DFT results

Ce2AsO2 (space group P-3m1)
functional: r2SCAN, harmonic
r2SCAN frequency of the lowest optical mode at Γ (negative values denote imaginary frequencies): 107 cm-1
ω_max(Γ) (r2SCAN, no LO-TO splitting): 396 cm-1
min. cell-doubling phonon freq. (r2SCAN, imaginary as negative): 70 cm-1
softest unstable phonon frequency calculated with the r2SCAN functional (negative, or 0 if there is none): 0 cm-1
highest phonon frequency calculated with r2SCAN: 396 cm-1
⟨ωph⟩ (r2SCAN): 207 cm-1

Na3As (space group P6_3cm)
functional: HSE06 hybrid DFT
formation enthalpy: -0.48 eV atom⁻¹
measured: formation enthalpy -200 kJ/mol (powder, experimental enthalpy quoted from thermochemical tables)